- SnCd2O4 (space group Pbam): DFT-r2SCAN (remark: without LO-TO splitting) top zone-centre optical mode 611 1/cm
- TaScO4 (space group I41/a): MACE-MPA-0 (machine-learned potential) (remark: doubtful: the cell is unstable against strain in DFT) C11 -395.4 GPa, C12 854.7 GPa, C13 52.96 GPa, C33 194.5 GPa, C44 -49.19 GPa
- YKSSe (space group R3m): GW (G₀W₀@r²SCAN) calculated energy gap 3.65 eV
- Ti2Pt2S7Te (space group Cm): MACE-MPA-0+D3(BJ) (machine-learned potential) formation energy -0.82 eV per atom
- KCdSbCl6 (space group P312), -3% biaxial strain in the (0001) plane: DFT-r2SCAN (remark: without LO-TO splitting) top zone-centre optical mode 253 1/cm
- HfAg2Br5Cl (space group Cm): rVV10 highest phonon frequency at q = 0 for the cell used in the calculation 269.6 1/cm, excess enthalpy over a mechanical mixture of P-31m Ag2HfCl6 and P-31m Ag2HfBr6 -0.765 meV atom⁻¹
- NbTiC (space group Pmmn): PET-MAD-S 1.6 (machine-learned potential) formation energy -0.66 eV per atom
- AlCoIrZr (space group F-43m): HISS calculated energy gap 0.00 eV
- Fe2Sr2OS2Cl2 (space group I4/mmm): v2-sregTM total magnetic moment per atom 0.88 Bohr magnetons per atom
- ordered NaAl0.5Ga0.5S2 (space group I-42m): DFT-r2SCAN density 2.805 g/cm³, mean distance to the closest neighbouring atom 2.469 Å, a-axis lattice constant 7.264 Å, lattice parameter c 6.079 Å, average distance from the S site to its 2 nearest neighbors 2.286 Å
- ordered In0.75Ga0.25Se0.75S0.25 (space group Cm), under 2 GPa pressure: HSE06+D3(BJ) calculated minimum direct energy gap 1.398 eV
- Au3LiNa2C6 (space group R32): DFT-PBEsol (remark: doubtful) directionally averaged hole effective mass (harmonic mean) 0.862 m_e
- Ru2TbB2 (space group I4/mmm), ε = -1.5% along [110], all other strain components zero: DFT-PBEsol calculated energy gap 0.00 eV
- CdNi6Ti (space group P4/mmm): N12 total magnetic moment per atom 0.08 Bohr magnetons per atom
- orthorhombic RuB2: DFT-PBEsol average volume per atom 8.8 Å3/atom; vs measured: volume 8.97 Å³/atom (diffraction)
- TaZrAl (space group Cmme): TM density of states within about 0.2 eV of the Fermi energy 1.069 states/eV per atom